{"compound": "Er2OS2", "space_group": "P21/c", "system": "at 300 K", "method": "r²SCAN", "lattice thermal conductivity [W/m·K]": 3.8, "isotope-pure lattice thermal conductivity (LTC) [W/m·K]": 3.8, "lattice thermal conductivity at a grain size of 100 nm [W/m·K]": 2.5, "lattice contribution to the thermal diffusivity [mm²/s]": 1.9, "volumetric heat capacity at constant volume [MJ/(m³ K)]": 1.97, "heat-capacity-weighted mean anharmonic linewidth relative to frequency (%)": 1.6}
{"compound": "monoclinic BaSrTaN3", "space_group": "C2/c", "method": "r²SCAN", "remark": "has imaginary modes; without LO-TO splitting", "highest-frequency Γ mode without LO–TO splitting [cm⁻¹]": 774}
{"compound": "monoclinic BiRuTe", "space_group": "P21/c", "system": "T = 600 K", "method": "r²SCAN", "lattice thermal conductivity [W/m·K]": 5.2, "isotope-pure lattice thermal conductivity (LTC) [W/m·K]": 5.3, "lattice thermal conductivity at a grain size of 100 nm [W/m·K]": 3.2, "lattice contribution to the thermal diffusivity [mm²/s]": 3.0, "volumetric heat capacity at constant volume [MJ/(m³ K)]": 1.73, "heat-capacity-weighted mean anharmonic linewidth relative to frequency (%)": 0.95}
{"compound": "rhombohedral Ga4AlSb5", "space_group": "R3m", "method": "r2SCAN and r2SCAN+rVV10", "ion-clamped dielectric constant": 14.0, "lattice contribution to the permittivity ε_latt": 1.16, "refractive index n": 3.74, "optical anisotropy Δn": 0.035, "reflectance R (hν < Eg)": 0.334, "electronic polarizability αe [Å³ per formula unit]": 55.5}
{"compound": "francisite-type YCu3O2(SeO3)2Cl", "method": "r²SCAN", "remark": "without LO-TO splitting", "highest-frequency Γ mode without LO–TO splitting [cm⁻¹]": 821}
{"compound": "tetragonal NaCaVF6", "space_group": "P42nm", "system": "Na 1s core level, reference: sodium, in space group 229", "method": "r²SCAN", "binding energy relative to the valence band maximum [eV]": 1071.79, "XPS chemical shift [eV]": -0.01, "initial-state BE shift [eV]": -3.15, "BE shift due to core-hole screening [eV]": 3.14}
{"compound": "cubic VRuAs", "space_group": "F-43m", "system": "CB electrons", "method": "r2SCAN + SOC", "remark": "The undoped crystal's own electrons and holes change the coefficient by 10 μV/K or more up to 10¹⁹ per cm³ at 600 K and up to 10²⁰ at 900 K, and the second set's often at heavier doping and lower temperature too. Those values hang on the gap, and on giving electrons and holes the same relaxation time. r2SCAN usually makes a gap too narrow. HSE06 gives these bands a gap of 1.08 eV", "thermopower at 300 K for a doping level of 1e+18 cm⁻³ [μV/K]": -502, "thermopower at 300 K for a doping level of 1e+19 cm⁻³ [μV/K]": -307, "thermopower at 300 K for a doping level of 1e+20 cm⁻³ [μV/K]": -133, "thermopower at 300 K for a doping level of 1e+21 cm⁻³ [μV/K]": -77}
{"compound": "tetragonal CrTiMoO6", "space_group": "P42nm", "method": "r2SCAN+U and HSE06", "remark": "signs depend on the cell's orientation", "piezoelectric coefficient d15 [pC/N]": 6.1, "piezoelectric coefficient d31 [pC/N]": -0.2, "piezoelectric coefficient d33 [pC/N]": 3.6}
{"compound": "FeH2P2O7", "space_group": "C2/c", "method": "r2SCAN+U", "phonon free energy at 50 K [meV atom⁻¹]": 128, "phonon free energy at 100 K [meV atom⁻¹]": 127, "phonon free energy at 200 K [meV atom⁻¹]": 120, "phonon free energy at 298 K [meV atom⁻¹]": 108, "phonon free energy at 600 K [meV atom⁻¹]": 44, "phonon free energy at 1000 K [meV atom⁻¹]": -87}
{"compound": "trigonal AgNiFeF6", "space_group": "P-31c", "method": "r2SCAN+U", "average frequency weighted by the Ag partial VDOS [cm⁻¹]": 83, "average frequency weighted by the Ni partial VDOS [cm⁻¹]": 229, "average frequency weighted by the Fe partial VDOS [cm⁻¹]": 272, "average frequency weighted by the F partial VDOS [cm⁻¹]": 293}
{"compound": "orthorhombic ScNbCo2Bi2", "space_group": "Pmn21", "system": "T = 600 K", "method": "r²SCAN", "frequency at 50% cumulative lattice thermal conductivity [cm⁻¹]": 61, "frequency at 90% cumulative lattice thermal conductivity [cm⁻¹]": 103}
{"compound": "hexagonal LaInO3 (lanthanum indate)", "space_group": "P63cm", "experimental value": "LaInO3 (Pnma): volume 13.97 Å³/atom (295 K, diffraction)", "method": "r²SCAN", "volume per atom [A^3/atom]": 15.7}
{"compound": "orthorhombic Hf2ZrN4", "space_group": "Cmcm", "system": "T = 300 K", "method": "r²SCAN", "50% thermal conductivity accumulation frequency at 100 nm grain size [cm⁻¹]": 120, "90% thermal conductivity accumulation frequency at 100 nm grain size [cm⁻¹]": 258}
{"compound": "tetragonal CaZn4", "space_group": "I4/mmm", "method": "r²SCAN", "Tc (μ* = 0.10) [K]": 2.0, "Tc (μ* = 0.16) [K]": 0.78}
{"compound": "LiBa4Sb3O12", "space_group": "Im-3m", "method": "r²SCAN", "ΔHf [eV per atom]": -2.38}
{"compound": "orthorhombic SrZnF4", "space_group": "Cmc21", "method": "r²SCAN", "wavenumber of the most intense infrared band [cm⁻¹]": 227, "integrated intensity of the strongest infrared absorption band [km/mol]": 292, "summed IR intensity ΣI_IR [km/mol]": 1309, "maximum polar-mode LO frequency ωLO [cm⁻¹]": 506}
{"compound": "Cu3Nb2O8", "space_group": "P-1", "method": "r²SCAN", "1D u_rms(Cu) at 298 K [angstrom]": 0.082, "1D u_rms(Nb) at 298 K [angstrom]": 0.066, "1D u_rms(O) at 298 K [angstrom]": 0.085}
{"compound": "trigonal RbMo(SO4)2", "space_group": "P-3", "method": "r2SCAN+U", "phonon free energy at 50 K [meV atom⁻¹]": 89, "phonon free energy at 100 K [meV atom⁻¹]": 86, "phonon free energy at 200 K [meV atom⁻¹]": 75, "phonon free energy at 298 K [meV atom⁻¹]": 58, "phonon free energy at 600 K [meV atom⁻¹]": -28, "phonon free energy at 1000 K [meV atom⁻¹]": -193}
{"compound": "monoclinic AgMgNiF6", "space_group": "C2/c", "method": "r2SCAN+U", "1D u_rms(Ag) at 0 K [angstrom]": 0.038, "1D u_rms(Mg) at 0 K [angstrom]": 0.052, "1D u_rms(Ni) at 0 K [angstrom]": 0.042, "1D u_rms(F) at 0 K [angstrom]": 0.063}
{"compound": "Hf2TiPd4As4", "space_group": "Pm", "system": "holes", "method": "HSE06 + SOC", "thermopower at 300 K for a doping level of 1e+18 cm⁻³ [μV/K]": 2, "thermopower at 300 K for a doping level of 1e+19 cm⁻³ [μV/K]": 3, "thermopower at 300 K for a doping level of 1e+20 cm⁻³ [μV/K]": 12, "thermopower at 300 K for a doping level of 1e+21 cm⁻³ [μV/K]": 27}
{"compound": "BiAlS3", "space_group": "P21/c", "system": "at 600 K", "method": "r2SCAN+rVV10", "median mean free path Λ of thermal energy carriers [nm]": 17, "v_median of heat-carrying phonons [km s⁻¹]": 1.9, "median heat-carrier lifetime [ps]": 9.1}
{"compound": "tetragonal BiOSe", "space_group": "I4/mmm", "method": "r²SCAN", "wavenumber of the most intense infrared band [cm⁻¹]": 212, "integrated intensity of the strongest infrared absorption band [km/mol]": 1789, "summed IR intensity ΣI_IR [km/mol]": 3414, "maximum polar-mode LO frequency ωLO [cm⁻¹]": 476}
{"compound": "(H3O)LiSO4", "space_group": "Pna21", "system": "holes", "method": "r2SCAN + SOC", "remark": "The holes are so heavy that they may hop rather than move in bands, which the calculation assumes", "thermopower at 900 K for a doping level of 1e+18 cm⁻³ [μV/K]": 858, "thermopower at 900 K for a doping level of 1e+19 cm⁻³ [μV/K]": 659, "thermopower at 900 K for a doping level of 1e+20 cm⁻³ [μV/K]": 461, "thermopower at 900 K for a doping level of 1e+21 cm⁻³ [μV/K]": 262}
{"compound": "monoclinic FeInAlF6", "space_group": "C2", "method": "r2SCAN+U", "minimum Al–F interatomic distance [angstrom]": 1.81, "minimum Fe–F interatomic distance [angstrom]": 2.07, "minimum In–F interatomic distance [angstrom]": 2.75}